Simulation summary

When orthorhombic AgCNS (Pnnm) (-1% biaxial strain in the (001) plane) is calculated with TM (remark: doubtful: it relaxed to a cell whose proportions differ from the given one's by over 8%), the calculated energy band gap is 2.46 eV. When AgCNS (C2/c) is measured, the band gap is 3.4 eV (powder, nanostructure, diffuse reflectance).

When KAgCu2Br4 (I222, No. 23) is calculated with LDA, the orientationally averaged effective hole mass (harmonic average) is 1.217 m₀.